According to HSE06@PBE, ordered W0.25Mo0.75Te2 (space group Pmm2, orthorhombic) has a calculated band gap of 1.15 eV.
At the PBE level, GaBSb2 (space group C2/m, monoclinic) shows a mean distance from the B site to its 8 nearest neighbours of 2.771 Å.
At the PBEsol level, InScN2 (space group P3m1) (on the lattice of InAlN2) shows a lowest optical phonon at the zone centre (negative if imaginary) of 79.76 cm⁻¹ and a mean electronic relative permittivity of 6.494.
At the r2SCAN level, ordered Zr0.5Ti0.5N (space group C2/m, monoclinic) (-3% [001] uniaxial strain) shows a longest distance from Ti to its first shell of neighbours of 2.236 Å and a mean transverse strain of 0.819 %.
At the vdW-DF-C09 level, ordered Zr0.125Ti0.875N (space group C2/m, monoclinic) (remark: doubtful: it includes the strain energy of another functional's geometry) shows an energy of formation of -2.28 eV per atom.
According to PBEsol, CsRbSnBrI5 (space group Imm2) has a volume of 41.2 Å³ per atom.
At the PBEsol level, C (space group Fd-3m) shows a shear modulus (Hill average) of 529.7 GPa, a Young's modulus (Hill average) of 1144 GPa, an elastic constant C11 of 1075 GPa, an elastic constant C12 of 142.8 GPa and an elastic constant C44 of 576.7 GPa. Measurements on C (Fd-3m) find a shear modulus of 530 GPa (diamond), a Young's modulus of 1000 GPa (diamond), a C11 of 1076.4 GPa (cubic, 298 K), a C12 of 125 GPa (diamond, 300 K) and a C44 of 578 GPa (diamond, single crystal, 298 K).
According to LDA, Co2B (space group I4/mcm) (+2% biaxial strain in the (001) plane) has a volume of 8.3 Å³ per atom. When unstrained Co2B (I4/mcm) is measured, the volume is 8.85 Å³/atom (diffraction).
At the PBE level, ZrN (space group P63/mmc) shows a density of 7.258 g/cm³ and a lattice constant a of 3.185 Å. In the lab, ZrN (B1, Fm-3m) shows a density of 7.3 g/cm³ (X-ray).
At the PBE level, α-quartz SiO2 (space group P3_221, trigonal) shows an energy of formation of -2.69 eV per atom. As measured, it has a formation enthalpy of -910.94 kJ/mol (alpha, 298 K).
According to optB88-vdW, L12-ordered Au3Ag has a volume of 17.8 Å³ per atom.
At the HSE06@PBE level, an atomically thin sheet of BiInSb4Te9 (biaxial in-plane strain ε = -0.8%) shows a calculated band gap of 0.66 eV.
At the PBE level, TaSbO5 (space group I4mm, tetragonal) shows a volume of 18.9 Å³ per atom.
At the LDA level, KAg3Se2 (space group C2/m, monoclinic) shows a calculated band gap of 0.00 eV. Experiment gives it a band gap of 1.0 eV (powder, UV-vis spectroscopy).
According to PBE+U, Ca4Fe6O13 (space group Fmm2, orthorhombic) has an energy of formation of -2.23 eV per atom.
At the PBE level, ordered Sn0.5Ge0.25Si0.25 (space group R3m, rhombohedral) (biaxial ε∥ = +1.2%, (0001) plane) shows a strain normal to the (0001) plane of -0.583 %.
According to AM05, TaNbSe5 (space group Cmcm) has a calculated band gap of 0.00 eV.
At the PBEsol level, lonsdaleite Si (remark: without LO-TO splitting) shows a top optical phonon of 503 cm⁻¹. Measurements on it find a highest zone-centre phonon of 516 cm⁻¹ (4-layer polytype, powder, Raman at room temperature).
According to PBE, ReTe2 (space group P-3m1, trigonal) (remark: doubtful: it includes the strain energy of another functional's geometry) has an energy relative to the R3m structure of 91.16 meV/atom.
At the PBE level, matlockite (PbFCl) (space group P4/nmm, tetragonal) (pressure: 6 GPa) shows a mean electron mass of 0.39 electron masses.
According to PBEsol, GaB3SbAs3 (space group R3m, rhombohedral) has a lattice constant a of 7.265 Å, a lattice constant c of 8.855 Å, a density of 5.522 g/cm³ and a mean distance to the nearest neighbour of 2.180 Å.
According to r2SCAN, a sheet of GaS (+1.6% uniaxial strain in its plane, at right angles to a shortest lattice vector) has a lowest optical phonon at the zone centre (negative if imaginary) of 72.32 cm⁻¹.
At the PBEsol level, Ta2W2NbC5 (space group C2, monoclinic) (pressure: 8 GPa) shows a density of states within about 0.2 eV of the Fermi level of 0.574 states/eV per atom.
According to r2SCAN, Au3In4Sn2 (space group P-3m1, trigonal) (+1.5% [0001] uniaxial strain) has a lattice constant a of 4.629 Å, a lattice constant c of 11.79 Å, a density of 9.770 g/cm³, a mean distance to the nearest neighbour of 2.858 Å, a shortest distance from Sn to its first shell of neighbours of 2.879 Å and a longest distance from Sn to its first shell of neighbours of 2.900 Å.